Within PBE0@PBE, AgAuF4 (space group I4/mcm) (-2% equibiaxial strain in (001)) is found to have a calculated band gap of 3.76 eV.
SnSi2O6 (space group C2) (-0.8% biaxial strain in the (001) plane) was studied in HSE06@PBE, where its calculated band gap equals 5.09 eV.
In experiments on SrHfO3 (cubic perovskite, Pm-3m) at ambient pressure, the band gap is 6.1 eV. cubic SrHfO3 (at p = 6 GPa) was studied in PBE0@PBE, where its calculated band gap equals 6.29 eV.
Experimentally, Cd0.5Zn0.5S0.5Se0.5 (wurtzite, P63mc) has a band gap of 2.43 eV (film, 300 K, optical transmission). Within PBEsol+U, CdZnSSe (space group P3m1) (+2% biaxial strain in the (0001) plane, other dimensions held) is found to have a calculated band gap of 0.66 eV.
TiSn3Te8 (space group R-3m) was studied in HSEsol, where its calculated band gap equals 0.00 eV.
LaScAl2O6 (space group P4/mmm) (at 15 GPa) was studied in PBE0, where its calculated band gap equals 4.26 eV.
NbMoN2 (space group Imm2) was studied in r²SCAN+rVV10, where its calculated band gap equals 0.00 eV.
Within DFT (PBEsol), La2TaNbO8 (space group C2) (lattice fixed to that of Y2TaNbO8) is found to have a calculated band gap of 3.73 eV.
Within HSE06@PBE, LiC (space group Immm) (+4.5% equibiaxial strain in (001)) is found to have a calculated band gap of 4.72 eV.
TaVN2 (space group P-6) (at p = 3 GPa) was studied in DFT (PBE), where its calculated band gap equals 0.00 eV.
InGa3Se3S (space group P3m1) (at 1 GPa) was studied in PBE+D3(BJ), where its calculated band gap equals 0.68 eV.
Within hybrid DFT (HSE06), Rb2S3 (space group Cmc21) is found to have a calculated band gap of 2.36 eV.